DFT results

NbSnTe4 in P2/m, monoclinic by PBE+D3(BJ) => theoretical bandgap energy 0.0 eV
AgBi2CuLi4 in R3m, rhombohedral by hybrid DFT (HSE06) => theoretical bandgap energy 0.0 eV
B4Pt5 in P6_3/mmc, hexagonal by RPBE => theoretical bandgap energy 0.0 eV
Ag2C3Sn2 in R3m, rhombohedral by r²SCAN+rVV10 => theoretical bandgap energy 0.0 eV
SnGeSiS6 in Cc, at 2 GPa by DFT (LDA) => theoretical bandgap energy 1.5 eV
layered perovskite La2Na2O10Ti3, P = 4 GPa by DFT (r2SCAN) => theoretical bandgap energy 2.5 eV [experiment: La2Na2O10Ti3 (I4/mmm) at ambient pressure: band gap 3.5 eV (powder)]
BiCoZr in F-43m, cubic, uniaxial strain ε = -1.5% along [001] by GW (G0W0 from PBEsol) => theoretical bandgap energy 1.2 eV
PZT 50/50 (Pb2ZrTiO6) in P4mm, tetragonal by DFT-PBEsol => theoretical bandgap energy 2.3 eV
MoRu in P-6m2, hexagonal, +1.6% biaxial strain parallel to (0001) by DFT-PBEsol => theoretical bandgap energy 0.0 eV [experiment: unstrained Mo0.5Ru0.5 (alloy): band gap 0 eV (a metal, no gap)]
GeS3Sr in R3m, rhombohedral by HSE06@PBE => theoretical bandgap energy 0.5 eV
trigonal tellurium by DFT (LDA) (remark: doubtful: the gap is so narrow that the bands may be crossed or inverted) => theoretical bandgap energy 0.1 eV [experiment: band gap 0.32 eV (trigonal, quoted from earlier literature)]
w-aluminum nitride by DFT-PBE => theoretical bandgap energy 4.0 eV [experiment: band gap 6.2 eV (2H, 300 K)]
MoO6Zr in Pmm2, orthorhombic by DFT (r2SCAN) => theoretical bandgap energy 0.0 eV
lead(II) oxide (PbO), nanosheet by DFT-PBE => theoretical bandgap energy 2.4 eV
wurtzite indium phosphide in P6_3mc, hexagonal by GW (G0W0 from PBE) => theoretical bandgap energy 1.0 eV [experiment: InP (P63mc): band gap 1.42 eV (nanostructure, 300 K, photoluminescence)]
InGaAs2 in R3m, on the lattice of InGaP2 by hybrid DFT (HSE06) => theoretical bandgap energy 0.9 eV [experiment: unstrained Ga0.5In0.5As (alloy, F-43m): band gap 0.81 eV]
HfO6PbSr2 in Pmm2, orthorhombic by DFT-PBE => theoretical bandgap energy 1.0 eV
Al2LaO6Y in P4/mmm, tetragonal by DFT-PBE => theoretical bandgap energy 3.1 eV
TiBr2, sheet, +2.4% uniaxial strain along a shortest lattice vector, other dimensions held by hybrid DFT (HSE06) => theoretical bandgap energy 0.7 eV
NaLiTa2S6 in Cmmm by HSE03 => theoretical bandgap energy 0.0 eV
CuGaNiPd in F-43m, cubic, P = 5 GPa by optB88-vdW => theoretical bandgap energy 0.0 eV
cadmium metastannate (CdSnO3) in R32, rhombohedral by GW (G0W0 from PBEsol) => theoretical bandgap energy 1.4 eV [experiment: CdSnO3 (Pnma): optical gap 3.0 eV (at an unstated temperature)]
MoSSe in P-3m1, trigonal by PBE+D3(BJ) => theoretical bandgap energy 0.6 eV [experiment: MoSSe (P3m1): optical gap 1.68 eV (film, 1 layer, photoluminescence)]
zirconium titanate (ZrTiO4) in Cmmm, orthorhombic by DFT (r2SCAN) => theoretical bandgap energy 2.4 eV [experiment: ZrTiO4 (alloy, Pbcn): band gap 3.65 eV (diffuse reflectance at room temperature)]
AlGaInN3 in Imm2, orthorhombic by DFT-PBE => theoretical bandgap energy 1.2 eV
GaNi2Sb in Pmn2_1, orthorhombic, +3.6% (001) biaxial strain, out-of-plane dimension fixed by DFT-PBEsol => theoretical bandgap energy 0.0 eV
GaAl2N3 in C222 by PBE0@PBE => theoretical bandgap energy 5.2 eV [experiment: GaAl2N3 (alloy, P63mc): band gap 4.87 eV (film, optical transmittance and reflectance)]
Ga2Zn in P4/mmm, tetragonal by DFT (r2SCAN) => theoretical bandgap energy 0.0 eV
GaN2Sc in C2/m, monoclinic, constrained to the ScInN2 lattice by DFT-PBEsol => theoretical bandgap energy 0.9 eV
ferroelectric lithium niobate, +2.4% (10-10) biaxial strain, out-of-plane dimension fixed by DFT (r2SCAN) => theoretical bandgap energy 3.8 eV [experiment: unstrained LiNbO3 (R3c): band gap 4.0 eV (approximate)]
Mo2S5Se3W2 in P3m1, trigonal, +1.2% biaxial strain parallel to (0001) by hybrid DFT (HSE06) => theoretical bandgap energy 0.5 eV
Ge2SSe3Sn2 in I4/mmm, tetragonal, P = 1 GPa by HSEsol (remark: doubtful: the step to a band edge, which was taken from another method's bands, may not hold here) => theoretical bandgap energy 0.0 eV